First-principles data

r²SCANh run on HgAs2O6 (#162) finished: computed band gap = 2.46 eV
HSE06 run on chalcopyrite zinc tin nitride finished: computed band gap = 1.17 eV
r²SCAN+rVV10 run on NaCrCl3 (#14) finished: computed band gap = 0.27 eV
r2SCAN run on MgCoGa5 (#123) finished: computed band gap = 0.00 eV
evGW0 run on RhTeI (#156) finished: computed band gap = 1.29 eV
PBE run on Ba2US6 (#137) finished: computed band gap = 0.00 eV
DD-r²SCANH run on Li6TiO5 (#107) finished: computed band gap = 6.46 eV
DD-r²SCANH with spin-orbit coupling run on NaInTe2 (#140) finished: computed band gap = 1.52 eV
r2SCAN run on KCd(CO3)F (#188) finished: computed band gap = 3.70 eV [measured: KCd(CO3)F (P-6m2): optical gap 5.46 eV (powder, UV-vis diffuse reflectance)]
PBE run on hexagonal KSF (#186) finished: computed band gap = 7.17 eV [measured: K2SiF6 (Fm-3m): optical gap 9.6 eV (powder, 7.3 K, exciton peak in synchrotron VUV luminescence excitation spectrum)]
HSE06 run on Bi(OH)2F (#11) finished: computed band gap = 4.86 eV
PBE run on Sm2RhAg (#225) (remark: 4f levels left out) finished: computed band gap = 0.00 eV